Computed values

SiN₂ in Pa3̄, Ru_Si, doped with 25% ruthenium / r2SCAN+SOC (remark: doubtful: the moment doesn't fit the electron count, so bands are partly filled on this k-mesh) / M_tot per cell 1.859 μ_B / largest atomic spin magnetic moment 1.393 μ_B / magnitude of the largest atomic orbital magnetic moment 0.083 μ_B
Au7Ag3Sn2 in P2/m, In substituting for Sn, 1 in 4 / r2SCAN meta-GGA / density of states within about 0.4 eV of the Fermi energy 0.330 states/eV per atom
intermetallic AuCu₇Sn₈ in P2/m / DFT (PBEsol) / density of states within about 0.4 eV of the Fermi energy 0.332 states/eV per atom
SrCaCu2F8 in I-4, Ga substituting for Cu (site 2 of 2), 1 in 8 / r2SCAN meta-GGA / M_tot per cell 6 μ_B / largest atomic spin magnetic moment 0.773 μ_B
M'-YTaO4 in P2/c, Ir substituting for Ta, 1 in 4 / r2SCAN meta-GGA / substitution energy 9.41 eV
calcium nickel germanide CaNiGe in P4/nmm, (100) surface, slab thickness = 12.4 Å / SCAN+rVV10 / work function Φ 3.37 eV
intermetallic Fe₅Pt₂PdNi₂ in P4/mmm / DFT (PBEsol) / formation energy -0.08 eV per atom
GaInAsSb in Pmm2 / SOGGA11-X (remark: doubtful) / calculated largest spacing between adjacent energy levels near the Fermi level 1.386 eV / calculated occupied-unoccupied gap 1.386 eV
intermetallic Ag₅In₃ in P3m1 / r2SCAN meta-GGA / density of states within about 0.4 eV of the Fermi energy 0.317 states/eV per atom
magnesium oxide MgO in P6₃mc, (112̄0) surface, slab thickness = 8.1 Å / HSE06 hybrid DFT / valence band maximum below the vacuum level 6.50 eV; vs experimental value: MgO (Fm-3m): ionisation energy 6.7 eV (MIES)
monoclinic CoGeO₃ / HSE06 hybrid DFT / volume per atom 11.1 A^3/atom; vs experimental value: volume 11.11 Å³/atom (diffraction)
lanthanum tin antimonide La₃SnSb₂ in Immm / r2SCAN meta-GGA / cell parameter a 4.571 Å / b-axis length 6.556 Å / lattice parameter c 14.18 Å / D_calc 6.090 g/cm^3 / average distance from each atom to its closest neighbor 3.260 Å / minimum nearest-neighbour distance 3.251 Å
V₉Te₇Se in P1 / MACE-MPA-0 (machine-learned potential) (remark: doubtful: the cells may differ in a second way, such as a distortion that only some of them made, so their differences needn't come from the stated change) / ΔE_mix vs. P1 V₉Se₈ and P1 V₉Te₈ 3.959 meV atom⁻¹
ordered Mg₀.₅Hg₀.₅Te in P4̄m2, Hᵢ[0], 32-atom simulation cell / r2SCAN meta-GGA / largest atomic shift in the host crystal 0.603 Å
francium thallium bromide Fr₄TlBr₅ in I4, (110) surface, slab thickness = 16.0 Å / MS0 (remark: doubtful: it includes the strain energy of another functional's geometry) / surface energy σ 0.14 J/m²
calcium rhodium nickel germanide Ca₂RhNiGe₂ in P4̄m2, Ag_Rh, 1 of 4 replaced / HSE06 hybrid DFT (remark: doubtful: it includes the strain energy of another functional's geometry) / substitution energy 1.46 eV
intermetallic MnAu₃, (0001) thin film, ~9 Å thick, outermost Au replaced by Pt / HSE06 hybrid DFT / work function Φ 5.05 eV
magnesium zinc oxide MgZn₅O₆ in C2/m, (100) surface, slab thickness = 19.1 Å / DFT (PBEsol) / EA 4.09 eV
V5Mn6Ge in Cmmm, (010) surface, 12.0 Å film / BEEF-vdW (remark: doubtful) / density of states within about 0.2 eV of the Fermi energy 0.882 states/eV per atom / spin polarisation in the vicinity of the Fermi level -27.51 %
NpAu2Si2 in I4/mmm, (100) surface, 4.2 Å film / HSE06 hybrid DFT / total magnetic moment per atom 0.81 μ_B/atom
hafnium titanium nitride Hf₃TiN in Amm2 / r2SCAN meta-GGA / formation energy -0.79 eV per atom
Ba₄As₂O (100) in I4mm, slab thickness = 5.1 Å / r2SCAN meta-GGA / surface energy σ 0.39 J/m²
tantalum ruthenium germanide TaRu₃Ge₂, (101) thin film, roughly 11 angstroms thick, using the ordered phase's crystallographic axes, outermost ruthenium atoms replaced by nickel / optB88-vdW / calculated band gap Eg 0.00 eV
SnCs₂Cl₂At₂ (100) in I4/mmm, slab thickness = 5.6 Å / DFT (PBEsol) / EA 2.54 eV